First-principles data

PET-OMat-S (machine-learned potential) gives rhombohedral Cd3ZnS2Se2 (#160) (ε_biax = -3% in the (11-20) plane) a mean atomic volume of 25.6 Å3/atom.
DFT-PBEsol predicts that cubic perovskite caesium cadmium fluoride (#221) (remark: doubtful) has a m_h* (harmonic average over directions) of 1.014 m_0.
hybrid DFT (HSE06) predicts that monoclinic Pb5S2Se3 (#12) has a computed lowest direct bandgap of 0.873 eV.
DFT (LDA) gives ilmenite-type potassium metaantimonate an isotropic shear modulus μ (Hill approximation) of 36.41 GPa, a Young's modulus (Voigt–Reuss–Hill average) of 94.73 GPa, a single-crystal elastic constant C11 of 176.8 GPa, a single-crystal elastic constant C12 of 85.71 GPa and a single-crystal elastic constant C13 of 34.69 GPa.
rVV10 gives WReSe2Te2 (P3m1) a density of 9.022 g cm⁻³, a nearest-neighbor distance averaged over all atoms of 2.634 Å, a length of lattice vector a of 3.507 Å, a c-axis length of 13.54 Å and a mean Re-site bond distance (CN = 6) of 2.646 Å.
DFT-PBEsol predicts that LaLuSi2O7 (C2) has a formation energy of -3.29 eV per atom.
DFT-PBEsol gives cubic In4As3P (#215) (remark: doubtful; without LO-TO splitting) a maximum zone-center phonon frequency (no LO-TO splitting) of 294 cm^-1.
rev-vdW-DF2 gives alpha-GeSe (Pnma) a length of lattice vector a of 11.00 Å, a cell parameter along the b axis of 3.891 Å, a c-axis length of 4.381 Å, a density of 5.369 g cm⁻³, a nearest-neighbor distance averaged over all atoms of 2.589 Å and a shortest Se nearest-neighbour distance of 2.589 Å. When GeSe (Pnma) is measured, a = 10.79, b = 3.82, c = 4.38 Å (diffraction, on the paper's own axes) and the density is 5.56 g/cm³ (orthorhombic).
PET-OMat-S (machine-learned potential) predicts that rhombohedral NaOH (caustic soda) (#160) has a mean atomic volume of 10.5 Å3/atom. Experiment gives NaOH (P21/m) a volume of 10.98 Å³/atom (diffraction).
MACE-MPA-0 (machine-learned potential) predicts that SrCaHf2O6 (P4/mmm) has a single-crystal elastic constant C44 of 66.03 GPa, a Hill-averaged Poisson ratio of 0.274, a longitudinal wave velocity of the polycrystalline aggregate of 6.444 km/s, a transverse elastic wave velocity in the polycrystal of 3.596 km/s and a Θ_D (elastic) of 494.5 K.
DFT (LDA) predicts that tetragonal NbAs (niobium monoarsenide) (#109) (ε_biax = -1% in the (110) plane) has a mean atomic volume of 16.8 Å3/atom. Measurements on unstrained NbAs (I41md) find a volume of 17.39 Å³/atom (diffraction).
DFT (LDA) gives triclinic Sn5Si3 (#1) (ε_biax = -0.8% in the (001) plane) a computed E_gap of 0.00 eV.